First-principles data

Formula & Symmetry & Theory & Volume per atom [A^3/atom] & measured \\
\hline
jeppeite (Ti$_{6}$K$_{2}$O$_{13}$) & - & revTPSS & 12.8 & volume 12.73 Å³/atom (diffraction) \\
Au$_{2}$Ho & I4/mmm & RPBE & 21.6 & volume 20.15 Å³/atom (diffraction) \\